Benchmark for Sc6TeO12 (R-3)

Lattice constant c. Calculations give 8.721 Å with HSE06, 8.735 Å with r2SCAN and 8.707 Å with PBEsol. Measurements give 8.734 Å (rhombohedral, 298 K, powder XRD).

Lattice constant a. Calculations give 9.219 Å with PBEsol, 9.245 Å with HSE06 and 9.253 Å with r2SCAN. Experiment gives 9.245 Å (rhombohedral, 298 K, powder XRD).